AlPO4 (P-43n): calculated and measured properties

Volume. Calculations give 18.96 Å³/atom with r2SCAN+rVV10 and 19.39 Å³/atom with r²SCAN. Experiment gives 20.62 Å³/atom (295 K, diffraction) and 20.21 Å³/atom (20 K, diffraction).